Computed values

Compound, Space group, System, Functional, "Calculated direct gap Eg,dir [eV]", expt.
zinc-blende ZnS, -, -1.5% axial strain in the [111] direction, HSE06@PBE, 3.375, "unstrained ZnS (sphalerite, F-43m): band gap 3.6 eV (at Γ)"
hexagonal La2O2S, P-3m1, +2.4% biaxial strain in the (0001) plane, PBE+D3(BJ), 3.519, -
InBN2, P-4m2, +0.5% isotropic strain within the (001) plane, B3LYP, 2.478, -
AlIn2Sb3, I-4m2, -, PBE+D3(BJ), 0.253, -
AlGa2InAs4, P-4m2, in the InGa2AlP4 lattice, GW (G0W0 from PBE), 1.518, -
B1 silver monobromide, -, -, r²SCAN, 3.262, "AgBr (phase not stated): smallest direct gap 4.44 eV (4.2 K, exciton peak plus binding energy, optical absorption)"
2H-stannic sulfide, -, pressure: 1.5 GPa, HSE, 2.562, "SnS2 (CdI2 type, P-3m1) at ambient pressure: smallest direct gap 2.88 eV (single crystal, forbidden direct transitions, optical absorption)"
beta-cristobalite silicon(IV) oxide, I-42d, -3% isotropic strain within the (110) plane, GGA-PBEsol, 6.045, "unstrained SiO2 (P42/mnm): optical gap 8.75 eV (single crystal, 290 K, optical absorption threshold)"
zinc monoxide, -, "+2% equibiaxial strain in (0001), other strain components zero", r²SCAN, 1.185, unstrained ZnO (P63mc): band gap 3.37 eV (300 K)
indium monophosphide, -, +2% axial strain in the [111] direction, GW (G0W0 from PBE), 1.048, unstrained InP (F-43m): band gap 1.35 eV (300 K)
zinc-blende boron monophosphide, -, -, GW (G0W0 from PBE), 4.330, "BP (F-43m): smallest direct gap 4.25 eV (film, photo- and electroreflectance)"
Ca3NSb, Pm-3m, on the lattice of Ca3NBi, HSE06@PBE, 1.355, -
Zn3CdO4, P-43m, -, HSE06@PBE, 1.947, "Zn3CdO4 (alloy, P63mc): band gap 2.46 eV (film, near-band-edge luminescence)"
C, Fd-3m, -1% biaxial strain in the (001) plane, GW (G0W0 from PBEsol), 7.283, "unstrained C (diamond, Fd-3m): smallest direct gap 7.3 eV (Γ25'v to Γ15c)"
cooperite (platinous sulfide), -, pressure: 2.5 GPa, HSE06@PBE, 1.715, "PtS (P42/mmc) at ambient pressure: optical gap 0.8 eV (300 K, direct)"
CuAu-ordered Ga2PAs, -, -1% isotropic strain within the (001) plane, r²SCAN, 1.601, "GaP0.5As0.5 (alloy, F-43m): smallest direct gap 2.04 eV (polycrystal, 1e+17 carriers per cm³, 300 K, electroreflectance)"
MgCd2S3, I-4m2, on the lattice of MgZn2S3, GGA-PBE, 2.041, -
3C-carborundum, -, -, LDA, 4.512, "smallest direct gap 6.0 eV (3C, 298 K)"
cadmium(II) telluride, -, -, GGA-PBEsol, 0.624, "band gap 1.49 eV (zincblende, 298 K, direct)"
rock-salt potassium iodide, -, pressure: 2 GPa, LDA (VWN), 3.968, "KI (rocksalt, Fm-3m) at ambient pressure: band gap 6.2 eV"
zinc(II) carbonate, R-3c, in the CdCO3 lattice, HSE06@PBE, 5.111, -
Al2BAs3, P3m1, +2.4% [1-100]/[0001] shear strain, rSCAN, 0.597, -
Ruddlesden-Popper Sr2TiO4, I4/mmm, at 8 GPa, GW (G0W0 from PBEsol), 4.115, -
Si2GeSn, P-4m2, -0.5% isotropic strain within the (001) plane, mBJ, 0.885, -